With HISS, we obtain for K2Li2HfSe4 (C2/m) a computed band gap of 2.27 eV.

With LDA, we obtain for Mn₂GeCl₆ (C2/m, No. 12) (UUDD spin arrangement) a largest spin moment on one atom of 4.433 μB and an energy relative to the parallel start of -13.46 meV per Mn atom.

With r²SCAN, we obtain for BaSrZn2Sn2 (P-3m1) (-2.4% biaxial strain in the (0001) plane) a strain normal to the (0001) plane of 2.169 %.

With PBEsol, we obtain for Ga₃AlP₂SbAs (P1, No. 1) (under an applied pressure of 2 GPa) an electron effective mass of 0.12 m_e.

Calculations on Co₂Si₃ (P4̄c2, No. 116) with PBEsol yield a density of states within about 0.4 eV of the Fermi level of 0.637 states/eV per atom.

With HSE06+D3(BJ), we obtain for VOF₂ (Imm2, No. 44) (moments alternating up-down-up-down) a magnetic moment of 0.00 μB/atom.

Calculations on TlYbF₃ (Pm3̄m, No. 221) with HSE06+BSE yield a median energy of the optical transitions of 6.883 eV.

Calculations on NiAs-type NbS (-1.5% [112̄0] uniaxial strain) with r2SCAN+SOC yield a volume of 15.5 Å³/atom. Measurements on unstrained NbS (P63/mmc) find a volume of 15.42 Å³/atom (diffraction).

Calculations on W₂GeSn₃ (Cm, No. 8) (+2.25% shear, axes [010] and [001]) with r²SCAN yield a computed band gap of 0.00 eV.

Calculations on H₄CuO₂F₂ (C2/m, No. 12) with LDA+U yield a volume of 7.7 Å³/atom.

Calculations on BaCuPS₄ (I4̄, No. 82) (ε_biax = +3% in the (001) plane) with PBEsol yield a volume of 25.3 Å³/atom.

With PET-OMat-S (machine-learned potential), we obtain for TiWV2C4 (C2/m) a volume of 9.7 Å³/atom.

With PBEsol, we obtain for LiMnPO₅ (P1̄, No. 2) (remark: doubtful) a hole mass (harmonic mean over directions) of 1.783 m_e.

With WC, we obtain for PtZn₇Cd (Fmm2, No. 42) a volume of 14.3 Å³/atom.

With PET-OMat-S (machine-learned potential), we obtain for BaSrCd₄O₆ (C2/m, No. 12) a lowest optical phonon at the zone centre (negative if imaginary) of 61.46 cm⁻¹.

With GW (G0W0 from r2SCAN), we obtain for K₃SF (Pm3̄m, No. 221) a computed smallest direct gap of 4.615 eV and a median energy of the optical transitions of 8.325 eV.

Calculations on GaBP2 (R3m) (on the lattice of GaBAs2) with r²SCAN yield an elastic constant C33 of 183.5 GPa, an elastic constant C44 of 64.57 GPa, a Poisson's ratio (Hill average) of 0.101, a longitudinal speed of sound in a polycrystal of 6.706 km/s, a transverse speed of sound in a polycrystal of 4.467 km/s and an elastic Debye temperature of 553.6 K.

Calculations on Ca₂GeS₃ (C2/c, No. 15) with LDA yield a formation energy of -1.66 eV/atom.

With MACE-MPA-0 (machine-learned potential), we obtain for Co₂Pd₆Ni (Fmmm, No. 69) (ε_biax = +0.75% in the (001) plane) a volume of 14.1 Å³/atom.

With HSE06, we obtain for Li2MgSiS4 (I-4) (+1% biaxial strain in the (001) plane) a computed band gap of 4.51 eV.

With PBEsol, we obtain for Sr2Rh4NiBi3 (P-4m2) a density of 9.795 g/cm³, a mean distance to the nearest neighbour of 2.779 Å, a lattice constant a of 4.361 Å, a lattice constant c of 11.34 Å and a mean distance from the Bi site to its first shell of neighbours of 2.659 Å.

With PBEsol, we obtain for SrCaMg₄Al₄N₈ (P1, No. 1) (ε_biax = +0.75% in the (001) plane) a computed smallest direct gap of 2.370 eV.

With RS-DDH, we obtain for Cs₂InF₅ (P4/mmm, No. 123) a computed smallest direct gap of 9.837 eV.

Calculations on HfZr₇C₄As (R3m, No. 160) with r²SCAN yield a density of 6.785 g/cm³, a mean distance to the nearest neighbour of 2.312 Å, a lattice constant a of 6.755 Å, a lattice constant c of 17.47 Å and a mean distance from the As site to its 6 nearest neighbours of 2.597 Å.

With BEEF-vdW, we obtain for CuGe₄ (P3₁21, No. 152) a density of states within about 0.4 eV of the Fermi level of 0.428 states/eV per atom.

With r²SCAN, we obtain for Ti₂Co₃NiSiGe₃ (P1, No. 1) (+1% [100] uniaxial strain) a lattice constant a of 5.231 Å, a lattice constant b of 5.176 Å, a lattice constant c of 5.629 Å, a density of 7.100 g/cm³, a mean distance to the nearest neighbour of 2.342 Å and a shortest distance from Ti to its first shell of neighbours of 2.787 Å.

With SevenNet-0 (machine-learned potential), we obtain for Cs2Sc2As2O (I4/mmm) (remark: doubtful: it includes the strain energy of another functional's geometry) a formation energy of -1.50 eV/atom.

Calculations on Co₃AsO₈ (R3̄m, No. 166) (under an applied pressure of 20 GPa) with v2-sregTM yield a magnetic moment of 0.17 μB/atom.

Calculations on Co₂PtIr₂Al₃ (Pmm2, No. 25) (same cell size and shape as Co₂PtNi₂Al₃) with PBEsol yield a density of states within about 0.2 eV of the Fermi level of 0.733 states/eV per atom, a spin polarisation near the Fermi level of -3.68 % and a largest spin moment on one atom of 0.180 μB.

With PET-OMat-S (machine-learned potential), we obtain for ZrNb3WN5 (Imm2) a formation energy of -0.92 eV/atom.

With LDA, we obtain for Ti₃Au₂In (P4/mmm, No. 123) (remark: doubtful) a magnetic moment of 0.00 μB/atom.

Calculations on Sm2CrMoO8 (I-4m2) (+1.5% uniaxial strain along [001]) with PBEsol yield a volume of 14.8 Å³/atom.